Q: What does PBE give for ZrTiSi<sub>2</sub> (Pmn2<sub>1</sub>) (-1% biaxial strain parallel to (010))?
A: The lattice constant a is 3.692 Å, the lattice constant b is 6.827 Å, the lattice constant c is 5.132 Å, the density is 5.013 g/cm³, the mean distance to the nearest neighbour is 2.530 Å and the shortest distance from Zr to its first shell of neighbours is 2.684 Å.

Q: What does LDA give for Mg<sub>2</sub>CdHg<sub>2</sub>Se<sub>5</sub> (I-4m2)?
A: The density is 5.915 g/cm³, the mean distance to the nearest neighbour is 2.583 Å, the lattice constant a is 4.261 Å, the lattice constant c is 29.59 Å and the mean distance from the Se site to its 4 nearest neighbours is 2.595 Å.

Task: estimate the HSE06@PBE result for ZrSi<sub>7</sub>C<sub>8</sub> (P3m1).
Answer: calculated band gap 1.84 eV

In experiments on SnO2 (P42/mnm), the shear modulus is 101 GPa (single crystal, Voigt-Reuss-Hill average of ultrasonic elastic constants), the Young's modulus is 262 GPa (single crystal, Voigt-Reuss-Hill average of ultrasonic elastic constants), the C11 is 261.7 GPa (single crystal), the C12 is 177.2 GPa (cassiterite (rutile structure), 298 K), the C13 is 155.5 GPa (cassiterite (rutile structure), 298 K) and the C33 is 449 GPa (single crystal, ultrasonic pulse superposition).
Q: What does r2SCAN give for rutile SnO2 (P42/mnm) (started as Imma)?
A: The shear modulus (Hill average) is 98.23 GPa, the Young's modulus (Hill average) is 254.5 GPa, the elastic constant C11 is 254.1 GPa, the elastic constant C12 is 174.6 GPa, the elastic constant C13 is 151.9 GPa and the elastic constant C33 is 437.6 GPa.

Task: estimate the PBE result for half-Heusler TaFeSb (F-43m) (+3% uniaxial strain along [110], other dimensions held) (remark: without LO-TO splitting).
Answer: highest zone-center phonon frequency 258 cm-1

Q: What does GFN1-xTB (tight binding) give for zinc-blende SnGe (+0.5% uniaxial deformation along [111])?
A: The volume is 28.3 Å³/atom.

Task: estimate the LDA result for a sheet of tin disulfide (isotropic in-plane strain of +3%).
Answer: mean electron effective mass 0.38 m_e

Q: What does PBE+U give for Ba5Eu2Pd13 (P-3m1)?
A: The volume is 22.5 Å³/atom.

Q: What does PBE+D3(BJ) give for NbWSSe3 (P3m1) (+1% biaxial strain in the (0001) plane)?
A: The volume is 20.1 Å³/atom.

Q: What does PBEsol give for InGaO<sub>3</sub> (I4/mcm)?
A: The mean electron effective mass is 0.11 m_e.

As measured, Al0.5In0.5N (alloy, wurtzite, P63mc) has an optical gap of 2.56 eV (film, sputtered on sapphire, degenerate n-type 10^20-10^21 cm-3, Burstein-Moss shifted).
Task: estimate the GW (G0W0@PBE) result for InAlN<sub>2</sub> (P3m1) (-1% biaxial strain parallel to (0001)).
Answer: calculated smallest direct gap 1.677 eV

Q: What does PBEsol give for BAlAsSb (R3m)?
A: The formation energy is 0.06 eV/atom.

Task: estimate the PBEsol result for YTiO<sub>3</sub> (Pm-3m) (same cell size and shape as YAlO<sub>3</sub>).
Answer: density of states within about 0.2 eV of the Fermi level 0.302 states/eV per atom

Task: estimate the PBE result for Sm<sub>2</sub>Co<sub>3</sub>Zn<sub>9</sub> (Cmcm).
Answer: volume 16.1 Å³/atom

Task: estimate the PBEsol+D3 result for Al<sub>3</sub>GaH<sub>12</sub> (R-3m).
Answer: formation energy 0.05 eV/atom

Experiment gives unstrained YTiGe (P4/nmm) a volume of 20.85 Å³/atom (diffraction).
Task: estimate the MACE-MPA-0 (machine-learned potential) result for YTiGe (P4/nmm) (-2.4% biaxial strain in the (001) plane).
Answer: volume 20.2 Å³/atom

Task: estimate the PBEsol result for Al2B2N3Sb (P3m1) (at 10 GPa).
Answer: density of states within about 0.2 eV of the Fermi level 0.167 states/eV per atom

When ZrC (Fm-3m) at ambient pressure is measured, the zone-centre TO phonon is 13 THz (zone-centre optical mode, TO and LO not distinguished).
Q: What does LDA give for rock-salt ZrC (Fm-3m) (at 15 GPa) (remark: without LO-TO splitting)?
A: The highest zone-center phonon frequency is 497 cm-1.

Q: What does MS2 give for KLiNb2O6 (R32) (at 12 GPa)?
A: The volume is 11.1 Å³/atom.

Task: estimate the PBE+U result for CuNiF<sub>3</sub> (R-3c).
Answer: net magnetic moment 0.00 μB/atom

Task: estimate the AM05 result for KCaZrBiO<sub>6</sub> (F-43m).
Answer: formation energy -2.20 eV/atom

Q: What does PBEsol give for ScInAl<sub>2</sub>N<sub>4</sub> (P-42m) (remark: without LO-TO splitting)?
A: The highest zone-center phonon frequency is 663 cm-1.

Q: What does r2SCAN give for BaSr2Ti3O9 (P-3m1) (+1% biaxial strain in the (0001) plane)?
A: The hole mass (harmonic mean over directions) is 1.196 m_e, the energy relative to the unstrained cell is 2.676 meV/atom and the mean in-plane stress, positive in tension is 3.809 GPa.

Task: estimate the r2SCAN result for Zn<sub>3</sub>Se<sub>2</sub>S (Cmc2<sub>1</sub>).
Answer: calculated smallest direct gap 2.188 eV

Q: What does PBE give for AuInSn<sub>3</sub> (Cc)?
A: The lattice constant a is 12.23 Å, the lattice constant b is 6.721 Å, the lattice constant c is 6.394 Å, the density is 8.442 g/cm³, the mean distance to the nearest neighbour is 2.904 Å and the β of the conventional cell is 90.26 °.

Q: What does PBE give for BaV<sub>4</sub>P<sub>4</sub> (Cmce)?
A: The lattice constant a is 12.78 Å, the lattice constant b is 7.155 Å and the lattice constant c is 7.044 Å.

Q: What does r2SCAN give for TiCo<sub>2</sub>Hg (Fm-3m) (remark: doubtful: the run may have ended in a false, metastable or unconverged electronic or spin state)?
A: The density of states within about 0.2 eV of the Fermi level is 0.340 states/eV per atom, the mean Fermi velocity is 2.857 10⁵ m/s, the shear modulus (Hill average) is 60.74 GPa, the Young's modulus (Hill average) is 164.7 GPa, the elastic constant C11 is 240.8 GPa and the elastic constant C12 is 165.4 GPa.

Task: estimate the HSE06@PBE result for spinel magnesium gallate (Fd-3m) (-2% biaxial strain parallel to (001)).
Answer: calculated band gap 5.04 eV

Task: estimate the LDA result for K<sub>3</sub>BiCl<sub>6</sub> (Fm-3m) (remark: doubtful: it includes the strain energy of another functional's geometry).
Answer: formation energy -1.76 eV/atom

As measured, CuInSe2 (I-42d) at ambient pressure has a highest zone-centre phonon of 212 cm⁻¹ (unpolarised far-infrared reflectivity).
Task: estimate the LDA result for chalcopyrite CuInSe2 (I-42d) (at 0.5 GPa) (remark: without LO-TO splitting).
Answer: highest zone-center phonon frequency 223 cm-1

Q: What does PBE give for Na<sub>2</sub>TaBiO<sub>6</sub> (P4/mmm) (-2% uniaxial deformation along [100])?
A: The volume is 13.4 Å³/atom.

When AgInSe2 (I-42d) is measured, the volume is 27.00 Å³/atom (diffraction).
Q: What does PBE give for AgInSe2 (P3m1)?
A: The volume is 29.5 Å³/atom.